Calculated properties

* In1 O3 Sc1 (R32, No. 155): PBE theoretical density 5.480 g/cc, average nearest-neighbour interatomic distance 2.115 Å, unit-cell edge length a 5.457 Å, c-axis lattice parameter 14.65 Å, mean distance between the indium site and the 6 closest atoms 2.221 Å
* SrCdSn2 (Amm2): PBEsol theoretical density 6.148 g/cc, average nearest-neighbour interatomic distance 3.071 Å, unit-cell edge length a 4.419 Å, unit cell dimension b 4.591 Å, c-axis lattice parameter 11.65 Å, mean distance between the strontium site and the 9 closest atoms 3.467 Å
* Hf1 O4 Zr1 (C2, No. 5): PBEsol theoretical density 3.060 g/cc, average nearest-neighbour interatomic distance 1.942 Å, unit-cell edge length a 11.00 Å, unit cell dimension b 6.350 Å, c-axis lattice parameter 10.37 Å, interaxial angle β in the conventional cell 90.00 degrees
* YScF6 (P-3m1): PBE theoretical density 3.756 g/cc, average nearest-neighbour interatomic distance 2.173 Å, unit-cell edge length a 3.873 Å, c-axis lattice parameter 8.433 Å, mean distance between the yttrium site and the 8 closest atoms 2.272 Å
* B3 Ga2 N4 Sb1 (R3m, No. 160): PBE+D3(BJ) theoretical density 5.734 g/cc, average nearest-neighbour interatomic distance 1.738 Å, unit-cell edge length a 2.798 Å, c-axis lattice parameter 44.81 Å, average Sb-site bond length (first coordination sphere) 2.661 Å
* orthorhombic CdSnO3: PBEsol theoretical density 7.598 g/cc, average nearest-neighbour interatomic distance 2.109 Å, unit-cell edge length a 5.609 Å, unit cell dimension b 7.927 Å, c-axis lattice parameter 5.488 Å, shortest Sn nearest-neighbor distance 2.063 Å [observed: density 7.615 g/cm³ (perovskite type, X-ray cell volume), a = 7.8 Å (distorted perovskite, pseudocubic cell, on the paper's own axes)]
* Ge4 Pb1 Si7 (Cm, No. 8): r2SCAN theoretical density 4.307 g/cc, average nearest-neighbour interatomic distance 2.395 Å, unit-cell edge length a 14.78 Å, unit cell dimension b 3.959 Å, c-axis lattice parameter 9.518 Å, interaxial angle β in the conventional cell 106.1 degrees
* Br1 Co2 P1 (P-6m2, No. 187): rev-vdW-DF2 theoretical density 5.208 g/cc, average nearest-neighbour interatomic distance 2.211 Å, unit-cell edge length a 3.717 Å, c-axis lattice parameter 18.29 Å, average Co-site bond length (first coordination sphere) 2.241 Å
* Hf2N2S (P-3m1): PBEsol theoretical density 9.982 g/cc, average nearest-neighbour interatomic distance 2.235 Å, unit-cell edge length a 3.553 Å, c-axis lattice parameter 6.345 Å, shortest Hf nearest-neighbor distance 2.098 Å
* Nb1 O6 Sb1 Sr2 (Amm2, No. 38): PBEsol theoretical density 5.475 g/cc, average nearest-neighbour interatomic distance 2.058 Å, unit-cell edge length a 5.840 Å, unit cell dimension b 4.016 Å, c-axis lattice parameter 12.57 Å, mean distance between the strontium site and the 5 closest atoms 2.619 Å
* As1 Cl6 Cs2 Cu1 (Fm-3m, No. 225): PBE theoretical density 3.787 g/cc, average nearest-neighbour interatomic distance 2.779 Å, unit-cell edge length a 10.27 Å, mean distance between the chlorine site and the 2 closest atoms 2.567 Å
* MgS (F-43m): LDA theoretical density 2.132 g/cc, average nearest-neighbour interatomic distance 2.425 Å, unit-cell edge length a 5.600 Å, mean distance between the sulfur site and the 4 closest atoms 2.425 Å [observed: a = 5.62 Å (zincblende); MgS (NaCl type, Fm-3m): density 2.66 g/cm³]
* Ru (Im-3m, No. 229): PBEsol theoretical density 12.23 g/cc, average nearest-neighbour interatomic distance 2.612 Å, unit-cell edge length a 3.017 Å, mean distance between the ruthenium site and the 8 closest atoms 2.612 Å [observed: Ru (P63/mmc): density 12.36 g/cm³ (298 K, X-ray)]
* stannite-type Cu2CoSnS4: PBE theoretical density 4.556 g/cc, average nearest-neighbour interatomic distance 2.303 Å, unit-cell edge length a 5.425 Å, c-axis lattice parameter 10.73 Å, mean distance between the cobalt site and the 4 closest atoms 2.263 Å [observed: density 4.56 g/cm³ (tetragonal, calculated from lattice parameters, X-ray), a = 5.402, c = 10.805 Å (stannite, 300 K)]
* cubic perovskite LaAlO3, -0.75% biaxial strain in the (001) plane: PBEsol theoretical density 6.662 g/cc, average nearest-neighbour interatomic distance 2.034 Å, minimum distance from O to its nearest neighbors 1.874 Å, maximum distance from O to its first-shell neighbors 1.898 Å, εzz (z normal to the (001) plane) 0.550 % [observed: unstrained LaAlO3 (pseudocubic perovskite, R-3c): density 6.51 g/cm³ (single crystal, 298 K)]
* Cu1 Ga1 Si1 (F-43m, No. 216): PBE theoretical density 5.392 g/cc, average nearest-neighbour interatomic distance 2.527 Å, unit-cell edge length a 5.836 Å, mean distance between the copper site and the 4 closest atoms 2.527 Å
* Bi2 O7 Rh2 (Fd-3m, No. 227): r2SCAN theoretical density 8.983 g/cc, average nearest-neighbour interatomic distance 2.063 Å, unit-cell edge length a 10.29 Å, mean distance between the rhodium site and the 6 closest atoms 2.001 Å [observed: a = 10.276 Å (295 K, neutron powder diffraction)]
* Al2GaNSb2 (P3m1): PBEsol theoretical density 4.641 g/cc, average nearest-neighbour interatomic distance 2.299 Å, unit-cell edge length a 3.963 Å, c-axis lattice parameter 10.03 Å, mean distance between the antimony site and the 4 closest atoms 2.609 Å
* Bi1 O4 Ta1 (C2/c, No. 15): PBEsol theoretical density 9.613 g/cc, average nearest-neighbour interatomic distance 1.999 Å, unit-cell edge length a 7.081 Å, unit cell dimension b 11.17 Å, c-axis lattice parameter 5.048 Å, interaxial angle β in the conventional cell 128.2 degrees [observed: Bi1 O4 Ta1 (phase not stated): density 9.149 g/cm³ (from XRD lattice parameters)]
* bromargyrite (AgBr): PBEsol theoretical density 6.830 g/cc, average nearest-neighbour interatomic distance 2.837 Å, unit-cell edge length a 5.673 Å, mean distance between the silver site and the 6 closest atoms 2.837 Å [observed: density 6.473 g/cm³ (rock-salt), a = 5.774 Å (fcc)]
* A15 Nb3Ir: PBE theoretical density 11.37 g/cc, average nearest-neighbour interatomic distance 2.657 Å, unit-cell edge length a 5.162 Å, mean distance between the iridium site and the 12 closest atoms 2.885 Å [observed: density 11.52 g/cm³, a = 5.131 Å (A15, 298 K)]
* SnO2 (C2221): PBEsol theoretical density 3.723 g/cc, average nearest-neighbour interatomic distance 1.931 Å, unit-cell edge length a 5.665 Å, unit cell dimension b 9.795 Å, c-axis lattice parameter 9.693 Å, mean distance between the tin site and the 4 closest atoms 1.940 Å [observed: SnO2 (P42/mnm): density 7 g/cm³ (288 to 298 K)]
* O2 Sn1 Zn1 (P-6m2, No. 187): PBE theoretical density 5.658 g/cc, average nearest-neighbour interatomic distance 2.235 Å, unit-cell edge length a 3.872 Å, c-axis lattice parameter 4.885 Å, mean distance between the tin site and the 5 closest atoms 2.318 Å
* CuPt-ordered Ga2PAs: r2SCAN theoretical density 4.749 g/cc, average nearest-neighbour interatomic distance 2.383 Å